| Crystal | Symmetry | System | Functional | Remark | Result | measured |
|---|---|---|---|---|---|---|
| UNBr | R$\bar{3}$m, no. 166 | - | r2SCAN+D4 | - | mass per unit volume 8.51 g/cm³; energy above the convex hull of competing phases 24 meV per atom; density of states at the Fermi level 0.75 per eV per atom | - |
| InZnAgTe$_{3}$ | Cm, no. 8 | - | HSEsol | - | enthalpy of formation -0.43 eV per atom | - |
| Na4BaTi2Si10B2O30 | P-1 | (100) surface | r2SCAN | - | ionization energy 6.55 eV | - |
| Na3Ba9Rh2 | P-3m1 | - | r2SCAN | - | atomic volume 51.8 Å³ per atom | - |
| D03 Fe$_{3}$Si(331) | - | - | r2SCAN | - | WF 4.34 eV | - |
| ZnSO$_{4}$(331) | F$\bar{4}$3m, no. 216 | - | r2SCAN | perhaps lowered by a distortion | surface energy per unit area 0.40 J/m^2 | - |
| Ga$_{6}$Co$_{3}$Fe$_{3}$Zr | P$\bar{1}$, no. 2 | - | r2SCAN | the magnetic order is undecided | maximum local moment m$_{max}$ 2.64 μ_B; magnetisation μ$_{0M}$ 0.00 T; abs(P(E$_{F}$)) 0.00 %; lowest energy among non-FM spin configurations, referenced to FM -1 meV per magnetic atom | - |
| BiMg$_{2}$O$_{6}$As(130) | Cmcm, no. 63 | - | r2SCAN | may be polar | surface energy per unit area 1.12 J/m^2 | - |
| Y3Ni | Pnma | - | r2SCAN | - | net spin moment 0.17 Bohr magnetons per atom | - |
| Ga$_{2}$Ca$_{3}$Si$_{3}$O$_{12}$ garnet | - | - | HSE06 (on a learned potential's structures, which DFT didn't relax again where its forces were small, with any size correction from that potential's own relaxations, and in HSE06's lattice) | - | HSE06-calculated migration energy E$_{m}$ for 3D diffusion of H_i 0.603 eV | - |
| Ti$_{6}$O$_{2}$N(11$\bar{2}$1) | P$\bar{3}$1m, no. 162 | - | r2SCAN | - | surface energy per unit area 2.12 J/m^2 | - |
| Bi$_{2}$SnZn | I$\bar{4}$2d, no. 122 | - | r2SCAN+rVV10 | - | shear modulus 19 GPa; elastic modulus 49 GPa | - |
| ZrCa$_{16}$Ge$_{15}$O$_{48}$ | P$\bar{1}$, no. 2 | - | r2SCANh | - | theoretical energy gap 4.02 eV | - |
| AuRhNb$_{6}$(321) | Pm$\bar{3}$, no. 200 | - | PBEsol | - | surface energy per unit area 2.64 J/m^2 | - |
| Ba2ZnWO6 | Fm-3m | - | r2SCAN | - | depth of the hole polaron level 1.59 eV; E$_{ST}$(h⁺) 0.47 eV; depth of the self-trapped hole level on O 1.59 eV | - |
| MnTa | Pm$\bar{3}$m, no. 221 | - | r2SCAN | - | K$_{0}$ 254 GPa | - |
| BiMg$_{2}$O$_{6}$P | Cmcm, no. 63 | - | r2SCAN | - | shear modulus 50 GPa; elastic modulus 127 GPa | - |
| MgCdSe2 | Pna21 | - | r2SCAN | - | atomic volume 27.5 Å³ per atom | - |
| CaS$_{2}$C$_{2}$N$_{2}$ | C2/c, no. 15 | - | HSE06 | - | theoretical energy gap 4.63 eV | - |
| Cu$_{4}$SrSi(010) | Cmmm, no. 65 | - | r2SCAN | on the SrSi side of (010), N next to Sr, H to Si and Sr | activation barrier E$_{a}$ for NH$_{3}$(ads) dissociation calculated with the r2SCAN functional 0.87 eV; ΔE‡_diss from NH$_{3}$(g) (r²SCAN) 0.19 eV; r²SCAN transition state energy for dissociative chemisorption of NH$_{3}$ 0.185 eV | - |
| TiIrZn2 | Pmmn | - | r2SCAN | - | shear modulus 68 GPa; elastic modulus 179 GPa | - |
| SrGe$_{2}$ | P$\bar{3}$m1, no. 164 | - | r2SCAN | - | atomic volume 25.4 Å³ per atom | volume = 25.11 Å³/atom (diffraction) |
| NiCu$_{2}$SiO$_{5}$ | C2/m, no. 12 | - | r2SCAN+U | - | atomic volume 11.2 Å³ per atom | - |
| Hf3Ag4Ga4 | Immm | - | r2SCAN | - | atomic volume 17.8 Å³ per atom | - |
| La2ZrO5 | Pnma | (100) surface | r2SCAN | - | surface energy per unit area 1.01 J/m^2 | - |
| VMg$_{2}$BiO$_{6}$ | Cmcm, no. 63 | - | r2SCAN | - | atomic volume 13.2 Å³ per atom | - |
| Ca$_{4}$Sb$_{2}$Te | I$\bar{4}$2d, no. 122 | - | HSE06 | - | theoretical smallest direct gap 2.10 eV | - |
| TmPt3Si2 | #74 | (110) slab | r2SCAN | - | surface energy per unit area 1.10 J/m^2 | - |
| Lu5Pd2Bi | I4/mcm | - | r2SCAN | - | K$_{0}$ 73 GPa | - |
| AlNb$_{4}$C$_{2}$(130) | Cmcm, no. 63 | - | the study of adsorption in HSE06 (starting from r2SCAN's structures) | - | hydrogen adsorption energy calculated with the HSE06 hybrid functional -1.41 eV; chlorine adsorption energy calculated with the HSE06 hybrid functional -2.70 eV; HSE06 adsorption energy difference ΔE_H* − ΔE_Cl* 1.29 eV | - |
| Ti$_{15}$SiN$_{16}$ | Im$\bar{3}$m, no. 229 | - | r2SCAN | - | net spin moment 0.00 Bohr magnetons per atom | - |
| Bi5Ga2O12 | C2/m | (310) surface | r2SCAN+rVV10 | - | surface energy per unit area 0.76 J/m^2 | - |